DFT results

DFT (r2SCAN) predicts that Mg5SnO4(BO3)2 (P2/m) (temperature: 300) has a share of the heat-carrying phonons' scattering that is by four-phonon collisions at 300 K by the Boltzmann equation in r2SCAN of 9.0 % and a free path beyond which half of the heat is carried at 300 K by the Boltzmann equation in r2SCAN of 27.6 nm.

the Boltzmann equation for a metal (r²SCAN, scaled by Ziman's formula, with PBEsol's spin-orbit correction) predicts that ReB2-type WB2 (P63/mmc) (spin-orbit: if heavy) has a phonon-limited resistivity at 77 K by Ziman's formula in r2SCAN, with any correction for spin-orbit coupling of 1.26 μΩ cm.

linear response in r²SCAN predicts that NiBe6 (R-3) (spin-orbit: if heavy) has an electron-phonon coupling λ of 0.54.

DFT (r2SCAN) predicts that La3Th4N7 (R3) has a shear modulus of 81 GPa and a Young's modulus of 207 GPa.

r²SCAN+U predicts that TbCuO3 (Pnma) (remark: 4f moments left out) has a largest atomic moment of 0.84 μB and a magnetisation of 0.00 T.

r²SCANh gives Zn10Si9As4P12Te4 (I-4) a static dielectric constant of 11.

rev-vdW-DF2 gives Nb2CSb (R3m) a formation energy of -0.4 eV per atom.

r²SCAN+U predicts that the (001) face of HgNiMn2O6 (C2/m) has an ionization potential of 6.1 eV.

Meep, on r²SCAN with the gap of HSE06 gives Ba6Ga2O3N4 (P-1) a wire-grid extinction ratio at 193 nm of 35.1 dB and a wire-grid transmittance at 193 nm of 30 %.

When VPt3 (I4/mmm) is measured, the formation enthalpy is -110 kJ/mol (direct synthesis calorimetry at 1473 K). DFT (r2SCAN) predicts that TiAl3-type VPt3 has a formation energy of -0.5 eV per atom.

HSE06+D3 gives AgGa2P5 (I-42m) a volume of 19 Å³ per atom.

DFT (r2SCAN) gives Be2NiO3 (Cmc21) a bulk modulus of 198 GPa.

DD-r²SCANH gives LiAlSi2C3 (Cmc21) a calculated band gap of 3.5 eV.

r²SCAN's bands fitted to HSE06's (with spin-orbit coupling) gives AgAuSb2Te2 (Cc) (temperature: 300, bands: hse06, carriers: holes, doping: 19) a band gap of the bands used, in HSE06 with spin-orbit coupling of 0.58 eV.

r²SCAN with independent particles and HSE06's gap, at long wavelengths predicts that Cd2TiNbO6 (R-3) (gap: HSE06, wavelength: 589, thickness: 500) has a long-wave refractive index by independent particles of 2.19 and a long-wave birefringence by independent particles of 0.002.

As measured, Si3N4 (phase not stated) has a bulk modulus of 235 GPa (ceramic). DFT (r2SCAN) gives willemite-II trisilicon tetranitride (I-43d) a bulk modulus of 274 GPa.

DFT-PBEsol predicts that the (041) surface of Na4Pd2O (C2/c) has a surface energy of 0.5 J/m².

hybrid DFT (HSE06) predicts that WOs2Zn (Fm-3m) has a formation energy of 0.0 eV per atom.

r²SCAN's bands fitted to HSE06's (with spin-orbit coupling) gives Ba3GaN3 (Pnma) (temperature: 900, bands: hse06, carriers: electrons, doping: 19) a band gap of the bands used, in HSE06 with spin-orbit coupling of 1.97 eV.

r²SCAN with the coupling to phonons predicts that Sc3SeS2 (Fddd) has a Sommerfeld coefficient γ in r2SCAN of 12.21 mJ/(mol K²).

DFT (r2SCAN) gives GdIr3O6 (C2/m) a shear modulus of 77 GPa and a Young's modulus of 197 GPa.

DFT (r2SCAN) gives Ca2Y2Sc2ZrTiO12 (Pc) a static dielectric constant of 32.

r²SCAN+rVV10 gives ordered Hg0.25Cd0.75Se (P-4m2) (temperature: 300) a lattice thermal conductivity in its best direction at 300 K by the Boltzmann equation in r2SCAN of 0.97 W/(m K), a mean lattice thermal conductivity with one isotope of each element at 300 K by the Boltzmann equation in r2SCAN of 0.86 W/(m K), a share of the heat-carrying phonons' scattering that is by four-phonon collisions in r2SCAN with dispersion forces at 300 K of 37 %, a free path beyond which half of the heat is carried at 300 K by the Boltzmann equation in r2SCAN of 6.3 nm, a lattice thermal conductivity along a at 300 K by the Boltzmann equation in r2SCAN of 0.97 W/(m K) and a lattice thermal conductivity along b at 300 K by the Boltzmann equation in r2SCAN of 0.97 W/(m K).

Experiment gives HfSiO4 (I41/amd) a thermal conductivity of 13.3 W/(m K) (polycrystal, 97.6% dense, 303 K, laser flash and hot disk). Boltzmann equation in PET-MAD, on a structure that the potential relaxed and DFT didn't gives HfSiO4 (I41/amd) (temperature: 300) a share of the lattice thermal conductivity that is tunnelling between modes at 300 K by the Boltzmann equation in a learned potential of 1.87 %, a share of the heat-carrying phonons' scattering that is by four-phonon collisions at 300 K by the Boltzmann equation in a learned potential of 3.0 %, a free path beyond which half of the heat is carried at 300 K by the Boltzmann equation in a learned potential of 86.8 nm, a lattice thermal conductivity along a at 300 K by the Boltzmann equation in a learned potential of 18.84 W/(m K), a lattice thermal conductivity along b at 300 K by the Boltzmann equation in a learned potential of 18.84 W/(m K) and a lattice thermal conductivity along c at 300 K by the Boltzmann equation in a learned potential of 26.93 W/(m K).

DFT (r2SCAN) gives Sc7O2N5 (P-1) a calculated band gap of 0.0 eV.

the Bethe-Salpeter equation for an X-ray absorption spectrum (on r²SCAN's bands) predicts that nitrosyl hexafluorophosphate (R3m) has a cross-section at the first peak of the O K edge by the Bethe-Salpeter equation of 10.58 Mb.

isotropic Eliashberg theory in r²SCAN predicts that NbBe2C2 (P63/mmc) (spin-orbit: if heavy) has a superconducting temperature by isotropic Eliashberg theory in r2SCAN, with any correction for spin-orbit coupling of 26.1 K.

HSE06+D3 gives InAl4Bi2Sb3 (C2) a formation energy of -0.1 eV per atom.

r²SCAN+U gives CdMnIn4O8 (F-43m) a bulk modulus of 148 GPa.

HSE06, on the structure from r²SCAN+rVV10, of the electrons alone, at long wavelengths predicts that La6O6(O2)5 (C2/m) has a refractive index of 2.534 and a birefringence of 1.349.

r²SCAN+U gives FeB2O4 (I-4) a volume of 9 Å³ per atom.

r²SCAN+rVV10 gives Mg5SiSb2 (R-3m) a shear modulus of 29 GPa and a Young's modulus of 74 GPa.